DFT results

According to DFT-HSE06, AgErSe2 in P212121 (remark: 4f levels left out) has a calculated energy gap of 2.01 eV.
At the DFT-HSE06 level, Cs2Zn2W3O12 in R3 shows a calculated energy gap of 5.69 eV.
According to DD-r2SCANH, Si2O3(OH)2·2H2O in Fdd2 has a calculated energy gap of 10.71 eV.
According to r2SCANh, Sr3GeH2 in #63 has a calculated energy gap of 0.99 eV.
At the DFT-HSE06 level, KVO3 in #63 shows a calculated energy gap of 4.64 eV. Experimentally, KVO3 (Pbcm) has a band gap of 3.1 eV (powder, 295 K, diffuse reflectance).
At the r2SCAN+rVV10 level, Na2HgSe2 in #72 shows a calculated energy gap of 1.19 eV.
According to DFT-HSE06, TmScO3 in #155 (remark: 4f levels left out) has a calculated energy gap of 6.30 eV.
At the DFT-r2SCAN level, ThOs2Sn in Fm-3m shows a calculated energy gap of 0.00 eV.